At the DFT-HSE06 level, Al3 In1 N4 (P3m1) (uniaxial strain ∥ [0001]: +3%) shows a calculated smallest direct gap of 2.247 eV.

According to r2SCAN+SOC, Cu1 Fe1 O6 Sr2 (R$\bar{3}$) (using the Sr$_2$FeAuO$_6$ cell parameters) has a density of states within about 0.2 eV of the Fermi level of 0.404 states/eV per atom, a largest spin moment on one atom of 2.654 μB and a largest orbital moment on one atom, in size of 0.065 μB.

At the PET-MAD-S 1.6+D3(BJ) (machine-learned potential) level, ZnGa2SnO6 (P-3m1) shows a volume of 11.7 Å³ per atom.

According to DFT-PBEsol, Ga1 I1 O6 Pb1 (P312) has a volume of 13.9 Å³ per atom.

According to BLYP+D3, Br2 Cs1 K1 (R$\bar{3}$m) (3 GPa) has a volume of 38.2 Å³ per atom.

According to MACE-MPA-0 (machine-learned potential), Ag2 O5 Sc2 Se2 Sr3 (I4/mmm) has a bulk modulus of 78 GPa.

According to PET-OMAD-S (machine-learned potential), Ge2 Hg2 Sr1 (I4/mmm) has a lowest optical phonon at the zone centre (negative if imaginary) of -31.22 cm⁻¹.

At the DSH level, anhydrous copper nitroprusside (FeCuC$_5$N$_6$O) shows a largest spin moment on one atom of 1.124 μB.

As measured, Pt2 Si1 (P-62m) has a = 6.44, c = 3.573 Å (Fe2P type) and a density of 16.271 g/cm³ (β, Fe2P type, X-ray density). At the DFT-r2SCAN level, Pt2 Si1 (P$\bar{6}$2m) shows a lattice constant a of 6.475 Å, a lattice constant c of 3.611 Å, a density of 15.89 g/cm³ and a mean distance to the nearest neighbour of 2.410 Å.

At the DFT-r2SCAN level, Pt1 Ru2 Sc3 (P4/mmm) shows a density of states within about 0.2 eV of the Fermi level of 0.396 states/eV per atom, a Drude plasma energy (along c) of 4.990 eV, a resistivity times mean free path, ρλ (mean over directions) of 14.06 10⁻¹⁶ Ω m², a resistivity times mean free path, ρλ (in the basal plane) of 13.75 10⁻¹⁶ Ω m² and a resistivity times mean free path, ρλ (along c) of 14.74 10⁻¹⁶ Ω m².

According to DFT (LDA), Ge1 Si11 (Pmm2) has a calculated smallest direct gap of 0.529 eV.

According to DFT-PBEsol, cubic CsYbCl$_3$ (uniaxial strain ∥ [110]: +0.8%) (remark: doubtful) has a mean distance to the nearest neighbour of 2.863 Å, a shortest distance from Cs to its first shell of neighbours of 3.726 Å and a longest distance from Cs to its first shell of neighbours of 3.772 Å.

According to DFT-HSE06, Ge3 O8 Sn1 (Immm) has a calculated band gap of 3.28 eV.

Measurements on Cd1 O1 (Fm-3m) find a highest zone-centre phonon of 262 cm⁻¹ (rocksalt, infrared measurements). According to BLYP, Cd1 O1 (Fm$\bar{3}$m) (remark: without LO-TO splitting) has a highest zone-center phonon of 216 cm⁻¹.

According to DFT (LDA), N2 O1 Ti6 (P$\bar{3}$1m) has a formation energy of -1.77 eV per atom.

At the MACE-MPA-0 (machine-learned potential) level, HfNi4 (I4/m) (on the lattice of TaNi4) (remark: without LO-TO splitting) shows a highest zone-center phonon of 211 cm⁻¹.

At the MACE-MPA-0 (machine-learned potential) level, Hf3 Pd1 Ru2 (P4/mmm) (remark: without LO-TO splitting) shows a highest zone-center phonon of 167 cm⁻¹.

At the r2SCAN+rVV10+SOC level, Hf1 S3 Se1 V1 (P3m1) shows a calculated band gap of 0.00 eV.

As measured, La2O3 (C-form, Ia-3) has an optical gap of 5.6 eV (film, onset of strong absorption, UV absorption edge). According to HLE16, hexagonal La2O3 (P-3m1) (+5.4% shear strain between [1-100] and [0001]) (remark: doubtful) has a calculated smallest direct gap of 2.291 eV.

According to TM, CsMg2GaSe4 (I-42m) has a calculated band gap of 1.48 eV.

According to vdW-DF3-opt1, Te4 Zr3 (R$\bar{3}$m) has a formation energy of -0.73 eV per atom.

At the HSE06+D3 level, Bi2OS2 (P4/nmm) (+6.75% shear strain between [001] and [100]) shows a lowest optical phonon at the zone centre (negative if imaginary) of 21.85 cm⁻¹.

In the lab, Al2O3 (θ, C2/m) at ambient pressure shows a band gap of 7.4 eV. According to DFT-PBEsol, theta-Al2O3 (C2/m) (at 4.5 GPa) has a calculated band gap of 4.73 eV.

At the r2SCAN+SOC level, Br1 Cs2 Hf1 I5 (I4mm) shows a hole mass (harmonic mean over directions) of 0.735 m_e.

As measured, BaN2 (C2/c) has a formation enthalpy of -0.594 eV/atom. According to DFT-HSE06, BaN2 (C2/c) has a formation energy of -0.40 eV per atom.

According to DFT (LDA), zinc-blende BeSe (F-43m) (-1.5% biaxial strain in the (001) plane) has an energy relative to the unstrained cell of 3.725 meV/atom and a mean in-plane stress, positive in tension of -2.348 GPa.

According to LDA (VWN), D03 Cu$_3$Al (biaxial ε$_∥$ = +2%, (111) plane) has a density of states within about 0.2 eV of the Fermi level of 0.271 states/eV per atom and a mean Fermi velocity of 11.71 10⁵ m/s.

At the PET-MAD-S 1.6 (machine-learned potential) level, Al2 Hf1 Si1 (Cmcm) shows a formation energy of -0.30 eV per atom.

At the DD-r2SCANH level, InAl2Sb3 (I-4m2) shows a calculated band gap of 1.52 eV.

At the DFT-PBEsol level, Al3 B1 N2 P2 (P$\bar{4}$m2) shows a formation energy of -0.78 eV per atom.

When unstrained Sr3Ti2O7 (layered perovskite, I4/mmm) is measured, the band gap is 3.2 eV. At the mTASK level, Ruddlesden–Popper Sr3Ti2O7 (I4/mmm) (+1.5% shear strain between [100] and [001]) shows a calculated band gap of 3.01 eV.

At the MACE-MPA-0 (machine-learned potential) level, Be1 Cd2 Se8 Zn5 (R3m) shows a volume of 24.4 Å³ per atom.